{"formula": "orthorhombic HfV₃CN₂", "sg": "#44", "case": "in the unit cell of HfNb₃CN₂", "xc": "PBEsol+DMFT", "calculated electronic band gap [eV]": 0.00}
{"formula": "orthorhombic ordered Si₀.₇₅Ge₀.₂₅O₂", "sg": "#71", "xc": "PBEsol", "volume [Å3/atom]": 8.2}
{"formula": "rhombohedral intermetallic Ta₂W₃Mo₂", "sg": "#166", "case": "+2% biaxial strain in (0001), no Poisson relaxation", "xc": "r2SCAN+SOC", "density of states within about 0.2 eV of the Fermi energy [states/eV per atom]": 0.389}
{"formula": "monoclinic Ti₈C₂N₃", "sg": "#12", "xc": "PBEsol", "calculated electronic band gap [eV]": 0.00}
{"formula": "hexagonal titanium ditelluride (TiTe₂)", "sg": "#186", "xc": "LDA", "calculated electronic band gap [eV]": 0.00, "lab value": "TiTe2 (P-3m1): band gap 0 eV (metallic, no gap)"}
{"formula": "Sc4CuAuAg6", "sg": "I4mm", "xc": "r2SCAN", "a-axis length [Å]": 4.960, "c [Å]": 17.65, "density [g/cm3]": 8.317, "⟨dNN⟩ [Å]": 2.851}
{"formula": "HfPtGe", "sg": "Pnma", "case": "+0.5% biaxial strain in the (010) plane", "xc": "HSE12s", "E_strain [meV atom⁻¹]": 0.772, "direction-averaged in-plane stress σip (positive for tension) [GPa]": 1.492}
{"formula": "orthorhombic PbH₃BrClF", "sg": "#62", "case": "at p = 4 GPa", "xc": "HSE06+D3(BJ)", "calculated lowest direct bandgap [eV]": 3.554, "reciprocal of the direction-averaged inverse hole effective mass [mₑ]": 0.882}
{"formula": "CsSiS3", "sg": "P-1", "xc": "PET-OMat-S (machine-learned potential)", "frequency of the lowest Γ-point optical mode (negative values denote imaginary frequencies) [cm⁻¹]": 47.81}
{"formula": "orthorhombic ordered Sc₀.₂₅Al₀.₅Ga₀.₂₅N", "sg": "#65", "xc": "r2SCAN", "me* [mₑ]": 0.56}
{"formula": "CuF3", "sg": "C2/m", "case": "+1.5% shear strain between [010] and [001]", "xc": "LDA", "remark": "doubtful: a missing or small moment may come from starting with too little spin, or none", "magnetic moment [μB/atom]": 0.00}
{"formula": "tetragonal iron boride Fe₃B₂", "sg": "#127", "xc": "PET-OMat-S (machine-learned potential)", "frequency of the lowest Γ-point optical mode (negative values denote imaginary frequencies) [cm⁻¹]": 164.0}
{"formula": "tetragonal intermetallic MgSc₂Co", "sg": "#123", "xc": "PET-OMat-S (machine-learned potential)", "Voigt–Reuss–Hill shear modulus [GPa]": 34.50, "VRH Young's modulus [GPa]": 87.31, "elastic tensor component C11 [GPa]": 132.9, "elastic tensor component C12 [GPa]": 33.90, "elastic tensor component C13 [GPa]": 44.05, "elastic tensor component C33 [GPa]": 69.58}
{"formula": "orthorhombic Zn₄InPbSi₂As₈", "sg": "#38", "xc": "GAM", "density of states within about 0.4 eV of the Fermi energy [states/eV per atom]": 0.363}
{"formula": "orthorhombic barium bismuth oxide Ba₂Bi₂O₅", "sg": "#46", "case": "ε_biax = -4.5% in the (001) plane", "xc": "HSE06", "calculated electronic band gap [eV]": 2.25}
{"formula": "In2PAs", "sg": "P-3m1", "case": "P-3m1 order with 25% unlike pairs", "xc": "HSE06", "density of states within about 0.4 eV of the Fermi energy [states/eV per atom]": 0.257}
{"formula": "monoclinic SnS₂O₈", "sg": "#12", "xc": "rev-vdW-DF2", "ΔEf [eV/atom]": -1.36, "lab value": "SnS2O8 (phase not stated): formation enthalpy -393.4 kcal/mol (single crystal, 298 K)"}
{"formula": "MgLaAgGa2", "sg": "I-4m2", "xc": "PBEsol", "volume [Å3/atom]": 21.0}
{"formula": "ZnSe", "sg": "Fm-3m", "xc": "r2SCAN", "remark": "doubtful: it includes the strain energy of another functional's geometry", "energy difference ΔE with respect to the R3̄m phase [meV atom⁻¹]": 181.4}
{"formula": "C16H12N8S2", "sg": "P-1", "xc": "HSE06+D3", "volume [Å3/atom]": 10.5, "lab value": "volume 10.72 Å³/atom (153 K, diffraction)"}
{"formula": "Ti2TlN", "sg": "R3m", "xc": "MACE-MPA-0 (machine-learned potential)", "volume [Å3/atom]": 14.9}
{"formula": "trigonal titanium nickel chloride TiNiCl₆", "sg": "#162", "xc": "r2SCAN+rVV10", "me* [mₑ]": 3.15}
{"formula": "Mn3Co2Ni7", "sg": "Pmmm", "case": "-2.25% uniaxial strain along [100], other dimensions held", "xc": "PET-OMat-S (machine-learned potential)", "E_strain [meV atom⁻¹]": 4.002, "σ (uniaxial, tension positive) [GPa]": -5.189}
{"formula": "Sr3AsClBr2", "sg": "P4/mmm", "xc": "PBEsol", "ΔEf [eV/atom]": -1.99}
{"formula": "trigonal ordered In₀.₂₅Ga₀.₃₇₅Al₀.₃₇₅P", "sg": "#156", "xc": "PBEsol", "reciprocal of the direction-averaged inverse hole effective mass [mₑ]": 0.318}
{"formula": "monoclinic ordered Ga₀.₁₂₅Al₀.₈₇₅P₀.₂₅As₀.₇₅", "sg": "#6", "case": "ε_biax = +2% in the (100) plane", "xc": "LDA", "calculated lowest direct bandgap [eV]": 1.100}
{"formula": "rhombohedral SnGe₁₁Si₂", "sg": "#160", "xc": "PBEsol", "volume [Å3/atom]": 23.1}
{"formula": "monoclinic BaGeAs₂O₈", "sg": "#12", "case": "+1.6% biaxial strain in (001), no Poisson relaxation", "xc": "v2-sregTM", "calculated lowest direct bandgap [eV]": 3.278}
{"formula": "tetragonal ordered ScSb₂O₄Br₀.₅Cl₀.₅", "sg": "#139", "xc": "r2SCAN", "bulk elastic modulus [GPa]": 89}
{"formula": "tetragonal ordered ScTe₀.₅Se₀.₅", "sg": "#123", "xc": "PET-OMAD-S (machine-learned potential)", "frequency of the lowest Γ-point optical mode (negative values denote imaginary frequencies) [cm⁻¹]": 48.41}
{"formula": "3R-InAgO₂", "case": "strained +3.38% in shear between [11̄00] and [112̄0]", "xc": "r2SCAN", "remark": "doubtful", "reciprocal of the direction-averaged inverse hole effective mass [mₑ]": 0.855}
{"formula": "tetragonal silver manganese gallium telluride AgMn₂GaTe₄", "sg": "#121", "xc": "MACE-MPA-0 (machine-learned potential)", "remark": "not the ground state", "bulk elastic modulus [GPa]": 38}